Computed values

rev-vdW-DF2 run on monoclinic copper gallium ditelluride in Pm, (001) plane strained biaxially by +1.6%, remaining dimensions unchanged finished: density of states within about 0.2 eV of the Fermi level = 0.060 states/eV per atom, energy relative to the unstrained cell = 3.436 meV/atom, mean in-plane stress, positive in tension = 1.320 GPa
DFT-HSE06 run on BaB2GeO6 in R-3 finished: calculated smallest direct gap = 6.410 eV
DFT (LDA) run on rhombohedral In6AlSb7 in R3 finished: calculated band gap = 0.0 eV
PET-OMat-S (machine-learned potential) run on tetragonal Au4Ni in I4/mmm finished: lowest optical phonon at the zone centre (negative if imaginary) = 52.69 cm⁻¹
DFT-r2SCAN run on orthorhombic V2MoO8 in Cmm2 finished: volume = 13 Å³/atom; vs experiment: volume = 13.18 Å³/atom (diffraction)
optB88-vdW run on LaCuZnGe2 in I-4m2 finished: energy of formation = -0.5 eV/atom
PET-OMat-S (machine-learned potential) run on trigonal Ba6NiZn in P-31c finished: lowest optical phonon at the zone centre (negative if imaginary) = 20.88 cm⁻¹
PET-OMat-S (machine-learned potential) run on RuAsSe in P21/c finished: volume = 18 Å³/atom
DFT-PBEsol run on Ta4Pd3Au in Pm, -0.5% biaxial strain in the (100) plane finished: density of states within about 0.2 eV of the Fermi level = 0.706 states/eV per atom
PET-OMat-S (machine-learned potential) run on tetragonal Ti4CrCu3 in P4/mmm finished: bulk modulus = 126 GPa
DFT-PBEsol run on CuGaTi2O6 in R3 finished: lattice constant a = 5.050 Å, lattice constant c = 13.67 Å, density = 5.364 g/cm³, mean distance to the nearest neighbour = 1.905 Å
DFT-r2SCAN run on rhombohedral Sr2AuP in R3m finished: shear modulus (Hill average) = 16.82 GPa, Young's modulus (Hill average) = 43.10 GPa, elastic constant C11 = 60.25 GPa, elastic constant C12 = 23.79 GPa, elastic constant C13 = 19.18 GPa
DFT-HSE06 run on rhombohedral Hf2NbMo3 in R-3m, biaxially strained by -1% in the (0001) plane finished: density of states within about 0.2 eV of the Fermi level = 0.446 states/eV per atom, energy relative to the unstrained cell = 4.003 meV/atom, mean in-plane stress, positive in tension = -3.554 GPa
DFT-HSE06 run on monoclinic Pb4ZnTe5 in C2/m finished: volume = 33 Å³/atom
DFT-PBEsol run on cubic V6PdPt in Pm-3 finished: energy of formation = -0.3 eV/atom
PBEsol+SOC run on tetragonal SmCoSi in P4/nmm, under 6 GPa finished: net moment = 1.9 μB/atom